compound & space group & case & measured & method & remark & V/N [Å^3/atom] \\
\hline
Cs2AgVS4 & Fddd & - & volume = 30.87 Å³/atom (diffraction) & SCAN & - & 31.2 \\
Mn5Si3-type Zr$_{5}$Si$_{3}$ & - & - & volume = 18.71 Å³/atom (diffraction) & vdW-DF2 & - & 20.3 \\
chalcopyrite CuGaS2 & I-42d & on the r2SCAN structure & volume = 18.75 Å³/atom (diffraction) & AFQMC & in a supercell of 8 atoms, carried to the infinite crystal by the RPA & 18.6 \\
chalcopyrite AgGaS$_{2}$ & - & - & volume = 21.30 Å³/atom (diffraction) & HSE06 & - & 21.8 \\
c-BN & - & - & volume = 5.91 Å³/atom (diffraction) & r2SCAN, at 300 K with vibrations & - & 6.0 \\
Bi$_{3}$(TeO$_{6}$)(BO$_{3}$) & No. 173 & - & volume = 13.97 Å³/atom (293 K, diffraction) & PBE+D3 & - & 14.1 \\
In(OH)$_{3}$ & No. 148 & - & - & MS2 & - & 9.2 \\
SrSeO4 & P21/c & - & volume = 14.52 Å³/atom (diffraction) & optB86b-vdW & - & 14.6 \\